DFT results

| Formula | Symmetry | System | experimental value | Method | Remark | Result |
|---|---|---|---|---|---|---|
| CuGeSiP3 | Cc | - | - | r²SCAN | doubtful | directionally averaged hole effective mass (harmonic mean) 0.420 m₀ |
| Ta2Si5C7 | R3m, No. 160 | - | - | r²SCAN | - | density 6.066 g/cc; average nearest-neighbour interatomic distance 1.923 angstrom; length of lattice vector a 3.154 angstrom; c-axis lattice parameter 55.89 angstrom; avg. NN distance at the Ta site (4 neighbors) 2.070 angstrom |
| Pb3SnO | Pm-3m, No. 221 | - | - | GGA-PBEsol | - | lowest ω_opt(Γ) (< 0 if imaginary) 31.65 cm-1 |
| AlPO2Se2 | P1 | - | - | r²SCAN+D3(BJ) | - | cell volume per atom 21 Å^3/atom |
| Ca3SeTe2 | P-3m1, No. 164 | - | - | HSE | - | density 4.153 g/cc; average nearest-neighbour interatomic distance 3.096 angstrom; length of lattice vector a 4.403 angstrom; c-axis lattice parameter 10.82 angstrom; avg. NN distance at the Se site (6 neighbors) 3.033 angstrom |
| C4Te6 | P21/c | at 2 GPa | - | r²SCAN+D3(BJ) | - | lowest ω_opt(Γ) (< 0 if imaginary) 34.26 cm-1 |
| ZrPo | P63/mmc, No. 194 | - | volume = 24.30 Å³/atom (diffraction) | LDA | - | cell volume per atom 25 Å^3/atom |
| C4H12Br4FeP | F-43m, No. 216 | -1% isotropic strain within the (001) plane | - | rVV10 | - | lowest ω_opt(Γ) (< 0 if imaginary) 39.41 cm-1 |
| Cr2Pd3Ir3 | Fmmm | - | - | r²SCAN | - | cell volume per atom 14 Å^3/atom |
| Mn3Sn | P63/mmc, No. 194 | at 2 gigapascals | - | rVV10 | - | cell volume per atom 14 Å^3/atom |
| Mn2Pd4SiGe | Amm2, No. 38 | ferromagnetic order | - | GGA-PBEsol | - | magnetization M 1.0 Bohr magnetons per atom |
| FeHf2Ga2 | P4/mbm, No. 127 | - | - | PET-OMat-S (machine-learned potential) | without LO-TO splitting | highest Γ-point phonon frequency 272 cm-1 |